Calculated properties

At the PET-OMat-S (machine-learned potential) level, Ge2Ni9Pb (P-3m1) shows an energy of formation of -0.11 eV per atom. According to rVV10, the (100) surface of SrPtGe3 (I4mm) (9.0 Å film) has a work function of 4.12 eV. According to r²SCAN, substitutional Rh in Au (Im-3m) (1 out of 32) has a lattice constant a of 3.270 Å, a mean distance from the doped site to its 8 nearest neighbours of 2.803 Å and a change in volume per atom of -0.740 %. At the PBEsol level, Ge substituting for Ta in monoclinic Ba2BiO6Ta (1 out of 4) shows a substitution energy of 5.84 eV. At the PET-OMat-S (machine-learned potential) level, a neutral Ni antisite on the B site in BGaLaNi3 (P-31m) (36-atom simulation cell, with respect to the elemental phases) shows a defect formation energy of 2.00 eV. According to HSE06, As substituting for Sb (site 4 of 4) in Ga5InSb6 (R3) (1 out of 24) has a calculated widest gap near the Fermi level of 0.441 eV and a calculated gap between filled and empty levels of 0.441 eV. According to AM05, Sr2OsH6 (Fm-3m) has a calculated band gap of 2.44 eV. According to vdW-DF3-opt1, Si substituting for Ge in Sc4Ru7Ge6 (Im-3m) (1 in 12) (remark: doubtful: it includes the strain energy of another functional's geometry) has a substitution energy of -0.36 eV. At the r²SCAN level, B substituting for Ge (site 2 of 3) in Sn2Ge3 (C2/m) (1 in 18) shows a density of states within about 0.4 eV of the Fermi level of 0.120 states/eV per atom. At the r²SCAN level, NpO (Fm-3m) shows a largest spin moment on one atom of 3.087 μB. At the HSE06 level, Mg substituting for Ta in L12 TaCo3 (Pm-3m) (1 in 8) shows a substitution energy of 2.05 eV. Experiment gives S2W (3-layer polytype, R3m) an optical gap of 1.7 eV (nanostructure, 2 layers, photoluminescence). According to GW (G0W0@r2SCAN), a sheet of 3R-S2W (R3m) (3 layers thick) has a calculated band gap of 1.90 eV.